K2ThSnSe2S2 in P2/m by B1WC → calculated band gap 2.06 eV
AuPd2 in Fm-3m by PBEsol+DMFT → calculated band gap 0.00 eV
Mg3N2 in R-3c by DFT-HSE06 → calculated band gap 2.29 eV; vs experiment: Mg3N2 (Ia-3): band gap 2.8 eV
Zn2AlBiO6 in R3 by r2SCAN0 → calculated band gap 3.29 eV